Calculated properties

Cs6BaBr8 in R-3 by HSE06 hybrid DFT => calculated bandgap 5.4 eV
Sc6MoO12 in R-3 by an optimally tuned hybrid with spin-orbit coupling => calculated bandgap 4.4 eV
LiLa3MnO7 in P21/m by r²SCAN+U => calculated bandgap 3.1 eV
BaRuO4 in P21/c by HSE06 hybrid DFT => calculated bandgap 2.5 eV
Na5YO4 in Immm by HSE06 hybrid DFT => calculated bandgap 3.5 eV
wurtzite gallium phosphide by G0W0 with spin-orbit coupling => calculated bandgap 2.3 eV [experiment: GaP (P63mc): band gap 2.19 eV (nanostructure, film, 10 K, photoluminescence excitation)]
TlAg3Cu4Al8Te16 in I-4 by G0W0 with spin-orbit coupling => calculated bandgap 0.9 eV
Ti8CO4 in P-4m2 by r²SCAN+rVV10 => calculated bandgap 0.0 eV
BaGd2Mn2O7 in P42/mnm by HSE06 hybrid DFT => calculated bandgap 0.0 eV
K2Ag2GeSe4 in Fddd by r2SCAN meta-GGA => calculated bandgap 1.6 eV [experiment: K2Ag2GeSe4 (orthorhombic): band gap 2.0 eV]
Mg2Pb2As3P in C2 by evGW0 => calculated bandgap 0.7 eV
titanyl sulfate in Pnma by HSEsol => calculated bandgap 3.8 eV
CaBe8Cd7Sn16P32 in P-4 by r²SCANh => calculated bandgap 1.7 eV
Ca2IrB in R3m by HSE06 hybrid DFT => calculated bandgap 0.0 eV
IrZn15 in P-6m2 by revTPSS => calculated bandgap 0.0 eV
Ti4C2O in C2/m by r2SCAN meta-GGA => calculated bandgap 0.0 eV
Na4(O2)3 in Cc by HSE06 hybrid DFT => calculated bandgap 1.8 eV
orthorhombic calcium hafnate in Pnma by HSE06 hybrid DFT => calculated bandgap 6.2 eV
Hg2TeS in Cm by HSE06 hybrid DFT => calculated bandgap 0.0 eV
Pb3SiO5 in P21 by HSE06 hybrid DFT => calculated bandgap 3.1 eV
A15 Nb3In by r2SCAN meta-GGA => calculated bandgap 0.0 eV [experiment: band gap 0 eV (a metal, no gap)]
CaIrZn3 in Pnma by r2SCAN meta-GGA => calculated bandgap 0.0 eV
BaMg2O3 in Immm by DD-RSH-CAM with spin-orbit coupling => calculated bandgap 6.3 eV
HfZr4N4 in I4/m by r2SCAN meta-GGA => calculated bandgap 0.0 eV
GaPSe2S2 in C2 by HSE06+D3 => calculated bandgap 2.5 eV
Zr14Al28C34F in R3, no spin by r2SCAN meta-GGA => calculated bandgap 0.0 eV
pyrochlore Cd2Ru2O7 by r2SCAN meta-GGA => calculated bandgap 0.5 eV
AgNb3O8 in P21/c by HSE06 hybrid DFT => calculated bandgap 3.2 eV
SbSiTe3 in R-3 by an optimally tuned hybrid with spin-orbit coupling => calculated bandgap 0.6 eV [experiment: band gap 0.6 eV (powder, optical absorption edge)]
perovskite calcium titanate in Pnma by HSE06+D3 => calculated bandgap 4.0 eV [experiment: band gap 3.4 eV (n-type)]
Ti3P-type Ta3Si by r²SCAN+rVV10 => calculated bandgap 0.0 eV [experiment: Ta3Si (A15, Pm-3n): band gap 0 eV (a metal, no gap)]
Zr7Ge(P2O7)8 in P-1 by PBE0 => calculated bandgap 7.0 eV